First-principles data

Task: estimate the HSE06 result for Bi2ZnF8 (No. 12).
Answer: computed minimum direct band gap 6.241 eV

Task: estimate the r2SCAN0 result for Ag5YBa2S6 (No. 12) (+0.5% biaxial strain in the (010) plane).
Answer: computed minimum direct band gap 3.204 eV

Task: estimate the LDA result for Sr4PBiO (No. 107).
Answer: computed minimum direct band gap 1.021 eV

Q: What does r2SCAN50 give for orthorhombic cadmium diphosphide (-1% uniaxial strain along [010])?
A: The computed minimum direct band gap is 4.648 eV.
In experiments on unstrained CdP2 (P43212), the band gap is 2.02 eV (single crystal, 293 K).

Q: What does HSE06 give for lithium aluminum selenide (No. 164) (on the lattice of LiAlS2)?
A: The computed minimum direct band gap is 3.701 eV.
Experiment gives unstrained LiAlSe2 (Pna21) a band gap of 3.6 eV (powder, optical band gap).

Q: What does HSEsol give for Al3InP3As (No. 25)?
A: The computed minimum direct band gap is 2.133 eV.

Task: estimate the SCAN result for Cs2Pt3Te4 (Fmmm).
Answer: computed minimum direct band gap 1.387 eV

Q: What does LDA give for MgPb3S2Se2 (No. 166) (remark: doubtful: the gap is so narrow that the bands may be crossed or inverted)?
A: The computed minimum direct band gap is 0.388 eV.

Q: What does r2SCAN+D3(BJ)-ATM give for VNbO5 (No. 40)?
A: The computed minimum direct band gap is 2.493 eV.

Q: What does PBEsol give for cubic cesium calcium bromide (-0.5% uniaxial strain along [001])?
A: The computed minimum direct band gap is 4.642 eV.

Task: estimate the HSE06 result for AlIn4As4Sb (No. 160).
Answer: computed minimum direct band gap 0.487 eV and hole conductivity effective mass (directional harmonic mean) 0.092 m0

Q: What does HSEsol give for 3R β-CuCNS (R3m)?
A: The computed minimum direct band gap is 3.664 eV.
In the lab, CuCNS (rhombohedral beta-CuCNS, R3m) shows a smallest direct gap of 3.84 eV (film, UV-vis absorption).

Task: estimate the PBEsol result for rhombohedral Al4C3 (R-3m) (+1.12% shear strain between [1-100] and [0001]).
Answer: computed minimum direct band gap 1.923 eV

Q: What does DD-PBE0 give for GaGeO3 (No. 162) (-2.4% uniaxial strain along [11-20])?
A: The computed minimum direct band gap is 5.117 eV.

Task: estimate the r2SCAN result for Sc2GeSnO6 (No. 146).
Answer: computed minimum direct band gap 2.579 eV

Q: What does HSE03 give for Cu2SrO2 (No. 141) (+1% uniaxial strain along [001])?
A: The computed minimum direct band gap is 2.962 eV.
Measurements on unstrained Cu2SrO2 (tetragonal, I41/amd) find an optical gap of 3.3 eV (direct, approximate).